NbTa2VC3 in R3m, #160 by optB88-vdW → density of states within about 0.2 eV of the Fermi energy 0.485 states/eV per atom
SrS3 in Aea2 by LDA → m_e* 0.62 m₀
Sc3Hf2N4 in R-3m, #166, uniaxial strain ε = -1% along [0001] by HSE06 → theoretical energy band gap 0.00 eV
SrCuSF in P4/nmm, -2.4% uniaxial strain along [001] by PBEsol → median optical transition energy 5.914 eV, E(ε) − E(0) 2.252 meV atom⁻¹, applied uniaxial stress (σ > 0 for tension) -1.676 GPa
PdNb2O6 in C2/m, #12 by HSE06 → ΔE_f -2.15 eV atom⁻¹
YGeTaO6 in P312, #149, biaxially strained by -3% in the (0001) plane, cell otherwise fixed by r2SCAN → m_e* 0.77 m₀
C3H6N10O3 in P1, at 4 GPa by r²SCAN+rVV10 (remark: doubtful) → m_e* 4.60 m₀
HfRh4Cu2Si in P4/mmm, #123 by PBEsol → bulk modulus 228 GPa
Sc2Fe3Ir in R-3m, #166, 120° spin configuration by PBEsol → density of states within about 0.2 eV of the Fermi energy 0.980 states/eV per atom, maximum spin magnetic moment on a single atom 1.528 Bohr magnetons, total energy with respect to the ferromagnetically initialised state 86.53 meV per Fe atom
Au5Sn in R32, #155 by PET-OMAD-S (machine-learned potential) → volume 17.8 Å^3/atom [expt.: volume = 17.88 Å³/atom (diffraction)]
BeAg2GeSe4 in Aem2, #39 by MACE-MPA-0 (machine-learned potential) → bulk modulus 46 GPa
Mg2Cd3ZnO6 in P2/m, -1% uniaxial strain along [010] by PBE0@PBE → theoretical lowest direct bandgap 2.825 eV
Ni2AuZn in I4/mmm, #139, -2.25% biaxial strain parallel to (001) by r2SCAN → mean Fermi velocity ⟨v_F⟩ 3.342 10⁵ m/s, E(ε) − E(0) 4.128 meV atom⁻¹, half-trace of the in-plane stress tensor (compression negative) -2.548 GPa
V4CuNi3 in Fmm2, -1.5% biaxial strain in the (001) plane by r2SCAN → longest Cu–X distance (X = first-shell neighbor) 2.682 Å, strain along the (001) plane normal 1.317 %
Ca4GaTaO8 in Cmmm, #65 by mBJ (remark: doubtful) → m_e* 1.35 m₀
ZnAs2F12 in P-1, #2, 1.5 GPa by rev-vdW-DF2 → m_e* 0.75 m₀
GePBr in P63mc, #186, 3 GPa by rev-vdW-DF2 → volume 21.4 Å^3/atom
CsMg4N2As in P4/mmm, #123 by PBEsol → c11 125.4 GPa, c12 23.65 GPa, c13 6.39 GPa, c33 60.51 GPa, c44 -0.14 GPa
Cd8SeTe7 in R3m, #160 by Stillinger-Weber (force field) → c44 19.10 GPa, ν_VRH 0.294, polycrystalline longitudinal sound velocity 3.499 km/s, polycrystalline transverse sound velocity 1.889 km/s, elastic Debye temperature θ_D 195.4 K
Pb5GeO8 in P-1, #2, +2% biaxial strain parallel to (001) by LAK → theoretical energy band gap 2.56 eV
Ni3AgSn2Sb in Cm, #8, +3% biaxial strain parallel to (100) by PBEsol+DMFT → highest long-lived on-site d-electron moment in the paramagnetic (PM) phase 0.057 Bohr magnetons, maximum short-time (τ = 0) d-shell moment 0.965 Bohr magnetons, effective mass enhancement 1.237
Li2MgCl4 in Cmmm, #65 by LDA → reciprocal of the direction-averaged inverse hole effective mass 1.125 m₀
Zr2AuNiCu2In2 in P-4m2, #115 by r2SCAN → theoretical energy band gap 0.00 eV
C16H6S6 in C2/c, at 0.5 GPa by DD-r²SCANH → theoretical energy band gap 2.56 eV